DFT results

Calculations on trigonal RbGaBiH in P3m1, trigonal with PET-MAD-S 1.6+D3(BJ) (machine-learned potential) yield a heat of formation of -0.37 eV per atom.
Calculations on CoNiW2P4 in P-3m1 with PET-OMat-S (machine-learned potential) yield a lowest Γ-point phonon frequency excluding acoustic modes (imaginary reported as negative) of 91.62 cm⁻¹.
With r²SCAN, we obtain for monoclinic Cd4Zn2S3Se3 in Cm, monoclinic a theoretical widest gap in the density of states around E_F of 1.348 eV and a theoretical HOMO-LUMO gap of 1.348 eV.
Calculations on monoclinic Cd9Hg6Te2Se13 in Cm, monoclinic (large pair separation) with AM05 (remark: doubtful: it includes the strain energy of another functional's geometry) yield a binding energy E_b of the defect pair (negative for attraction) of -0.112 eV.
Calculations on a neutral As vacancy (site 3 of 5) in Al7P2As5 in Cm (42-atom cell) with optPBE-vdW yield a theoretical widest gap in the density of states around E_F of 0.566 eV and a theoretical HOMO-LUMO gap of 0.075 eV.
Calculations on Sb substituting for S (site 1 of 2) in UScS3 in Cmcm (5.56% Sb) with HSE06 yield a total spin magnetic moment of the cell of 16.49 μ_B and a max. atomic spin moment m_s of 2.372 μ_B.
With GGA-PBEsol, we obtain for monoclinic Fe3Pt4Ni2 in C2/m, monoclinic a K_0 of 235 GPa.
With PET-OMat-S (machine-learned potential), we obtain for lanthanum replacing strontium (next to 3 Mg and 9 Sr) in rhombohedral Sr5Mg in R32, rhombohedral (1/20 substitution) an energy of substitution of 0.41 eV.
Calculations on monoclinic Ba2ZnNSb in P2_1/m, monoclinic with r²SCAN yield an orientationally averaged effective hole mass (harmonic average) of 0.253 m0.
With r²SCAN, we obtain for Ni substituting for Fe in Sc2Fe3Ir in R-3m (1 in 12) (remark: doubtful) an energy of substitution of -0.16 eV.
With GGA-PBEsol, we obtain for monoclinic GaAlTe3(010) surface in Cc, monoclinic (6.3 Å thin film) an electron affinity χ of 4.30 eV.
In experiments on HgS (F-43m), the volume is 25.05 Å³/atom (diffraction). Calculations on HgS in Pmn21 with GGA-PBEsol yield a V/N of 23.7 Å^3/atom.
Calculations on nitrogen replacing oxygen (5-fold site) in orthorhombic CaPdO3 in Cmcm, orthorhombic (1/30 substitution) with GGA-PBEsol yield a theoretical widest gap in the density of states around E_F of 0.585 eV and a theoretical HOMO-LUMO gap of 0.585 eV.
With HSEsol, we obtain for tetragonal AgCu9(101) surface in P4/mmm, tetragonal (5.1 Å thin film) (remark: doubtful: it includes the strain energy of another functional's geometry) an E_surf of 1.65 J/m².
Calculations on Pb4Ge2TeSe5 in C2/m with PET-OMAD-S (machine-learned potential) (remark: doubtful: the cell and its end members may not have kept one structure) yield an E_mix (ref. Pb2GeTe3 and Pb2GeSe3, both Immm) of 0.792 meV atom⁻¹.
As measured, WSSe (P3m1) has an optical gap of 1.89 eV (film, 1 layer, 4 K, reflectance contrast and photoluminescence). Calculations on a sheet of WSSe in Pmma (2 layers) with HSE12s yield a theoretical energy band gap of 1.74 eV.
Calculations on SrCaNb2O6 in I-42m with r²SCAN+rVV10 yield a V/N of 12.6 Å^3/atom.
Calculations on the (100) surface of inverse trirutile Cr2WO6 in P42/mnm (4.6 Å film) with HSE06 (remark: not the ground state) yield a mean NN distance of 1.827 Å, a slab thickness between the outermost nuclei of 4.161 Å and a shortest interatomic distance d_min of 1.789 Å.
Calculations on rhombohedral ordered Hg0.5Mg0.5Te(11-20) surface in R3m, rhombohedral (9.2 Å thin film) with GGA-PBEsol yield an E_vac − E_VBM of 5.38 eV.
With HISS, we obtain for a sheet of Pd5SnTe2 in I4/mmm (2 layers) a DOS within ~0.2 eV of E_F of 0.328 states/eV per atom.
With optPBE-vdW, we obtain for the neutral indium vacancy (site 5 of 5) in trigonal In5GaAs3Sb3 in P3m1, trigonal (relative to the pure elements, supercell of 36 atoms) (remark: doubtful: it includes the strain energy of another functional's geometry) a formation energy of 1.23 eV.
Calculations on monoclinic Bi2AsS2(010) surface in C2/m, monoclinic (4.0 Å thin film) with r²SCAN yield an E_surf of 0.37 J/m².
Calculations on orthorhombic Ru5Ir6Co in Immm, orthorhombic with r²SCAN yield a DOS within ~0.4 eV of E_F of 0.919 states/eV per atom, a spin polarization ratio near the Fermi energy of -6.77 % and a max. atomic spin moment m_s of 1.919 μ_B.
With r²SCAN+D3(BJ), we obtain for silver replacing bismuth (6-fold site) in laitakarite (Bi4Se3) (25% Ag-doped) an a-axis length of 4.044 Å, a c-axis lattice parameter of 39.76 Å, an avg. dopant–NN distance (6 neighbors) of 2.777 Å and a change in average atomic volume of -12.34 %.